| crystal | symmetry | functional | result | experiment |
|---|---|---|---|---|
| orthorhombic Ti2LuNaO6 | Pmn2_1 | DFT-r2SCAN | theoretical minimum direct band gap 3.00 eV | - |
| orthorhombic strontium metaplumbate | Pnma | r²SCAN+rVV10 | formation energy -1.91 eV per atom | formation enthalpy = -949.4 kJ/mol (powder, 298.15 K, isoperibol solution calorimetry in 6M HCl) |
| tetragonal Cd4Te2SeS | I-42m | r²SCAN+rVV10 | magnetic moment 0.00 μB per atom | - |
| In3Se4 | R-3m | r²SCAN+rVV10 | interlayer sliding barrier 1.63 meV/Å^2; barrier height for layer gliding (at the higher-barrier gap where there are two) 1.63 meV/Å^2 | - |